Simulation summary

Au2ZnGeSe4 in Pmn21 was studied in DFT-r2SCAN, where its formation energy equals -0.27 eV per atom. Within DFT-PBEsol, Ru2Si in P63/mmc is found to have a volume of 13.0 Å³ per atom. CSe2Ti6 in C2/m was studied in DFT-r2SCAN, where its density of states within about 0.2 eV of the Fermi level equals 0.669 states/eV per atom. bismuth in Pnma (at 2 GPa) was studied in optPBE-vdW (remark: doubtful), where its density of states within about 0.2 eV of the Fermi level equals 0.459 states/eV per atom. HfPt2S8Sn in P2/m was studied in rVV10, where its volume equals 21.2 Å³ per atom. GaMn3Zr2 in R-3m (at 5 GPa) was studied in optPBE-vdW, where its volume equals 14.5 Å³ per atom. CdO2Zn in P3m1 (+1% uniaxial strain along [1-100]) was studied in MACE-MPA-0 (machine-learned potential), where its energy relative to the unstrained cell equals 0.370 meV/atom and its uniaxial stress, positive in tension equals 0.809 GPa. Within GFN1-xTB (tight binding), TaSi3C4 in Amm2 (at 3 GPa) is found to have a volume of 11.7 Å³ per atom. Within DFT-r2SCAN, CdSe4Zn3 in Cm is found to have a volume of 24.2 Å³ per atom. MnNi4PtRu2 in P4/mmm (on the lattice of MnCo2PtNi4) was studied in SevenNet-0 (machine-learned potential), where its shear modulus (Hill average) equals 86.86 GPa, its Young's modulus (Hill average) equals 239.0 GPa, its elastic constant C11 equals 459.6 GPa, its elastic constant C12 equals 397.9 GPa, its elastic constant C13 equals 260.6 GPa and its elastic constant C33 equals 313.9 GPa. Within DFT-r2SCAN, Ge2InTe3 in Immm (-1.5% biaxial strain in the (001) plane) is found to have a density of states within about 0.2 eV of the Fermi level of 0.273 states/eV per atom, an energy relative to the unstrained cell of 3.506 meV/atom and a mean in-plane stress, positive in tension of -1.492 GPa. Within LAK, CoNiSi2 in P21 (remark: doubtful: it includes the strain energy of another functional's geometry) is found to have a formation energy of -0.27 eV per atom. C2HfTa in R-3m (-3% biaxial strain in the (10-10) plane, other dimensions held) was studied in PET-OMat-S (machine-learned potential), where its energy relative to the unstrained cell equals 47.54 meV/atom and its mean in-plane stress, positive in tension equals -23.02 GPa. Within DFT-r2SCAN, anti-CdI2-type Ti2O in P-3m1 (+1% uniaxial strain along [0001], other dimensions held) is found to have a calculated band gap of 0.00 eV. Pb3Zn2Sn3S8 in Cm was studied in DFT-PBEsol, where its calculated band gap equals 0.00 eV. WC-type zirconium monotelluride was studied in WC (remark: doubtful: it includes the strain energy of another functional's geometry), where its formation energy equals -0.96 eV per atom. Al3S4 in C2/m was studied in DFT-r2SCAN, where its density of states within about 0.2 eV of the Fermi level equals 0.181 states/eV per atom. Ca3In2As4 in C2/m was studied in DFT-r2SCAN, where its mean electron effective mass equals 0.27 electron masses. Within DFT-PBEsol, Cu2Ni5Ti in I4/mmm (-1.6% biaxial strain in the (001) plane) is found to have a calculated band gap of 0.00 eV. Within DFT (LDA), Ge3Si3Sn4 in Imm2 (-3% biaxial strain in the (001) plane) is found to have a density of states within about 0.2 eV of the Fermi level of 0.071 states/eV per atom, an energy relative to the unstrained cell of 17.41 meV/atom and a mean in-plane stress, positive in tension of -3.720 GPa. Within M06-SX, MoO6Pb3 in C2/m is found to have a calculated band gap of 2.36 eV. ZrNbC2 in P4/mmm was studied in MACE-MPA-0 (machine-learned potential), where its volume equals 12.2 Å³ per atom. Within MACE-MPA-0 (machine-learned potential), Au3Ni5 in I-4m2 is found to have a bulk modulus of 160 GPa. CoSc2Ta in Imm2 (-1% biaxial strain in the (010) plane) was studied in PET-OMAD-S (machine-learned potential), where its energy relative to the unstrained cell equals 2.499 meV/atom and its mean in-plane stress, positive in tension equals -2.300 GPa. CoScZn in Imma (-2% biaxial strain in the (100) plane) was studied in DFT-PBEsol, where its volume equals 14.0 Å³ per atom. Within DFT-r2SCAN, Al2AsGaIn3N5 in Cm (-1% uniaxial strain along [010]) is found to have a volume of 14.7 Å³ per atom. Within PET-OMat-S (machine-learned potential), Co2Pd3Ru in P3m1 is found to have a bulk modulus of 191 GPa. Ag2LiSbS4 in I-42m was studied in HSEsol, where its mean electron effective mass equals 0.26 electron masses. Within DFT (LDA), CdLi2STe in P3m1 (+3% biaxial strain in the (0001) plane) is found to have a hole mass (harmonic mean over directions) of 0.411 m_e. CuNpOP in P4/nmm (+2.4% uniaxial strain along [001], other dimensions held) was studied in PET-OMat-S (machine-learned potential), where its energy relative to the unstrained cell equals 4.289 meV/atom and its uniaxial stress, positive in tension equals 3.959 GPa. CuLi8 in I4/mmm (+2% biaxial strain in the (100) plane) was studied in DFT (LDA), where its density of states within about 0.2 eV of the Fermi level equals 0.474 states/eV per atom. fcc zirconium was studied in rVV10, where its volume equals 23.5 Å³ per atom. Measurements on Zr (Im-3m) find a volume of 23.72 Å³/atom (diffraction).